Calculated properties

With DFT (PBEsol), we obtain for Ba₄Sn₂SiGe₉ (Cm, no. 8) a formation energy of -0.4 eV atom⁻¹.

Calculations on the YSbS₃(010) surface (P2₁/m, no. 11) (d_slab = 6.1 Å) with HISS yield a valence band maximum below the vacuum level of 6.3 eV.

Calculations on V_Sn⁰ (6-fold site) in SnCl₂ (C2/m, no. 12) (supercell of 27 atoms) with BEEF-vdW yield a theoretical maximum bandgap in the neighbourhood of the Fermi energy of 1.368 eV and a theoretical energy separation between the highest filled and lowest empty states of 1.196 eV. As measured, undoped SnCl2 (Pnma) has a band gap of 3.9 eV (300 K, diffuse reflectance).

With DFT-LDA, we obtain for a freestanding sheet of Fe₂Ga₂S₅ (P-3m1, no. 164) (1 layer thick) (remark: not the ground state) a DOS within ~0.2 eV of E_F of 0.913 states/eV per atom, a spin polarisation in the vicinity of the Fermi level of -64.09 % and a maximum local spin moment of 3.050 Bohr magnetons.